trigonal ordered In₀.₅Al₀.₅MoO₄ (P3̄m1)
functional: DSH
computed band gap: 5.2 eV

rhombohedral ordered In₀.₅Al₀.₅N (R3̄m), at 7.5 GPa
functional: BLYP+D3(BJ)
computed band gap: 2.1 eV
experimental value: In0.5Al0.5N (alloy, wurtzite, P63mc): optical gap = 2.56 eV (film, sputtered on sapphire, degenerate n-type 10^20-10^21 cm-3, Burstein-Moss shifted)

rhombohedral BiO₁₂Y₆ (R3̄), -1.6% uniaxial deformation along [0001]
functional: HISS
computed band gap: 0.0 eV

trigonal GaNPSb (P3m1), fixed GaAlNP cell
functional: HSE06 hybrid DFT
computed band gap: 0.0 eV

monoclinic HS₂Sb (C2/m)
functional: DD-r2SCANH
computed band gap: 2.2 eV

trigonal AlIn₂N₃ (P3̄m1), biaxially strained by +2.4% in the (0001) plane
functional: HSE06 hybrid DFT
computed band gap: 1.8 eV

PdTe2 (P-3m1), -1.5% uniaxial strain along [0001]
functional: HSE06 hybrid DFT
computed band gap: 0.0 eV
experimental value: unstrained PdTe2 (P-3m1): band gap = 0 eV (a metal, no gap)

Mg3Sc4Ir (P4/mmm)
functional: HSE06 hybrid DFT
computed band gap: 0.0 eV

orthorhombic Cu₅Mg (Cmmm), fixed MgNi₅ cell
functional: GGA-PBEsol
computed band gap: 0.0 eV

Al5N3As2 (R3m)
functional: rev-vdW-DF2
computed band gap: 0.0 eV

tetragonal BN₂Na₂Rb (I4/mmm)
functional: GGA-PBEsol
computed band gap: 2.0 eV

orthorhombic ordered Mg₀.₅Zn₀.₅S₀.₇₅Te₀.₂₅ (Amm2), -2.4% uniaxial deformation along [010]
functional: optB86b-vdW
computed band gap: 1.1 eV

monoclinic ordered In₀.₂₅Al₀.₇₅P₀.₇₅As₀.₂₅ (Pm), fixed GaAl₃P₃As cell
functional: DD-RSH-CAM
computed band gap: 2.2 eV

tetragonal PtTa₂ (I4/mcm)
functional: GGA-PBEsol
computed band gap: 0.0 eV

Cu3Au-type Pt₃Ti, +2% uniaxial deformation along [111]
functional: HSE06 hybrid DFT
computed band gap: 0.0 eV

cubic AlBa₃O (Pm3̄m), fixed Ba₃InO cell
functional: HSE06 hybrid DFT
computed band gap: 0.0 eV

monoclinic HfPtSe₂Te₂ (Pm)
functional: DFT-LDA
computed band gap: 0.0 eV

monoclinic Au₃FrSSe (Cm)
functional: r2SCAN meta-GGA
computed band gap: 2.4 eV

monoclinic Ge₂LuO₇Sc (C2)
functional: r2SCANh
computed band gap: 5.7 eV

Pt3CdO6 (Cmmm), on the lattice of Pt3ZnO6
functional: HSEsol
computed band gap: 1.3 eV

trigonal ordered In₀.₅Al₀.₅P₀.₅As₀.₅ (P3m1)
functional: GGA-PBEsol
computed band gap: 1.2 eV

CaRhGeSi2 (I4mm)
functional: HSE06 hybrid DFT
computed band gap: 0.0 eV

Zr2ZnIn (P4/mmm)
functional: DFT-LDA
computed band gap: 0.0 eV

hexagonal Al₃AuIn₂Sc₃ (P6̄2m)
functional: TM
computed band gap: 0.0 eV

cubic MgNi₂Zr (Fm3̄m), +0.75% [001]/[110] shear strain
functional: GGA-PBEsol
computed band gap: 0.0 eV

hexagonal GaPd₂Y (P6₃/mmc), at 9 GPa
functional: r2SCAN meta-GGA
computed band gap: 0.0 eV

tetragonal Ir₂MnTa (P4/mmm)
functional: HSEsol
remark: doubtful: it relaxed to a cell whose proportions differ from the given one's by over 8%
computed band gap: 0.0 eV

Y6Co4NiPd (I4/mmm), +2.4% uniaxial strain along [100], other dimensions held
functional: HSE06 hybrid DFT
computed band gap: 0.0 eV

trigonal ordered Zr₀.₅Ti₀.₅As (P3̄m1)
functional: HSE06 hybrid DFT
computed band gap: 0.0 eV

tetragonal Cd₃Cu (P4/mmm)
functional: DFT-LDA
computed band gap: 0.0 eV

Pt2NiAl (P4/mmm)
functional: GGA-PBEsol
computed band gap: 0.0 eV

rhombohedral ordered Cd₀.₄Hg₀.₂Zn₀.₄Te (R3m)
functional: DD-r2SCANH
computed band gap: 1.3 eV